DFT results

2H-zinc(II) selenide by PBEsol+D3 → volume 22.4 Å³/atom; vs experiment: volume = 22.39 Å³/atom (diffraction)
PtCu₃Al₆ (Pm, #6), -1% axial strain in the [001] direction by DFT (LDA) → calculated band gap 0.00 eV
body-centered cubic tungsten by DFT (PBEsol) → density of states within about 0.2 eV of the Fermi level 0.450 states/eV per atom, mean Fermi velocity 8.246 10⁵ m/s, shear modulus (Hill average) 157.0 GPa, Young's modulus (Hill average) 405.9 GPa, elastic constant C11 548.1 GPa, elastic constant C12 215.3 GPa; vs experiment: shear modulus = 148 GPa (drawn), Young's modulus = 410 GPa (wire), C11 = 501 GPa (bcc), C12 = 205 GPa (cubic, single crystal, 298 K, adiabatic)
TaCr₅N₆ (P6̄m2, #187), -3% isotropic strain within the (0001) plane by DFT (PBEsol) → density of states within about 0.4 eV of the Fermi level 0.576 states/eV per atom
MgZn2O3 (P3m1), +1.5% biaxial strain in the (0001) plane by DFT (r2SCAN) → calculated band gap 1.70 eV; vs experiment: MgZn2O3 (alloy, P63mc): band gap = 3.99 eV (film, optical transmission)
Nb3Br8 (R-3m), -1% biaxial strain in the (0001) plane by PBE+D3(BJ) → strain normal to the (0001) plane 0.519 %
HfWCSi (R3m), +1% uniaxial strain along [1-100] by MACE-MPA-0 (machine-learned potential) → volume 14.1 Å³/atom
Ga4PAs3 (Amm2), -1.5% biaxial strain in the (001) plane by r2SCAN+rVV10 (remark: doubtful) → mean electron mass 0.10 m_e; vs experiment: GaP0.25As0.75 (alloy, F-43m): electron mass = 0.15 m_e (5.7e+18 carriers per cm³, 300 K, n-type, reflectivity and Faraday rotation)
PbSi₃C₄ (P3m1, #156), -0.75% axial strain in the [112̄0] direction by DFT (PBEsol) → energy relative to the unstrained cell 0.763 meV/atom, uniaxial stress, positive in tension -2.639 GPa
PbCdSeTe (R3m, #160) by DFT (r2SCAN) → calculated smallest direct gap 1.197 eV
HfNb₂TiSi₈ (Amm2, #38) by MACE-MPA-0 (machine-learned potential) → volume 15.1 Å³/atom
CdZnO2 (P-4m2), +2.4% biaxial strain in the (001) plane, other dimensions held by PET-MAD-S 1.6 (machine-learned potential) (remark: without LO-TO splitting) → top optical phonon 469 cm-1
ZnSnPAs (I2₁2₁2₁, #24) by PBE0 → calculated band gap 1.79 eV
thortveitite-type indium germanate (C2/m, #12), +1.6% axial strain in the [100] direction by PET-OMat-S (machine-learned potential) → energy relative to the unstrained cell 1.327 meV/atom, uniaxial stress, positive in tension 1.976 GPa
Sb₂S₂Te (I4₁md, #109) by r2SCAN+D3(BJ) → calculated band gap 1.61 eV
ZnSiO3 (Imm2) by GLLB-SC → calculated band gap 4.64 eV
ScCa₂TaO₆ (Pmm2, #25), in the unit cell of ScPb₂TaO₆ by DFT (PBE) → mean distance to the nearest neighbour 2.037 Å, mean distance from the Ca site to its 6 nearest neighbours 2.560 Å
HfNbTi₂O₈ (Cm, #8) by DFT (r2SCAN) (remark: doubtful: it includes the strain energy of another functional's geometry) → energy of formation -3.27 eV/atom
ZrTaSnSe₆ (P3m1, #156) by r2SCAN+D3(BJ) → lattice constant a 3.702 Å, lattice constant c 18.61 Å, density 6.501 g/cm³, mean distance to the nearest neighbour 2.662 Å, shortest distance from Ta to its first shell of neighbours 2.634 Å, longest distance from Ta to its first shell of neighbours 2.635 Å
calcium lanthanum sulfide (I4̄2d, #122), -1% isotropic strain within the (001) plane by DFT (PBEsol) → calculated smallest direct gap 1.940 eV; vs experiment: unstrained CaLa2S4 (Th3P4 type, I-43d): band gap = 2.7 eV (powder)
Co₂ZrSnH₆ (Amm2, #38) by DFT (PBEsol) → energy of formation -0.14 eV/atom
NiCoSi₄ (R3̄m, #166), in the unit cell of RuCoSi₄ by DFT (PBE) → density of states within about 0.2 eV of the Fermi level 0.248 states/eV per atom
LaCrGe₃ (P6₃/mmc, #194), +3% axial strain in the [112̄0] direction by DFT (r2SCAN) → calculated band gap 0.00 eV; vs experiment: unstrained LaCrGe3 (hexagonal, P63/mmc): band gap = 0 eV (metallic, no gap)
MnSn2 (I4/mcm) by DFT (PBEsol) → energy of formation -0.05 eV/atom; vs experiment: formation enthalpy = -27.4 kJ/mol (tetragonal, 298 K)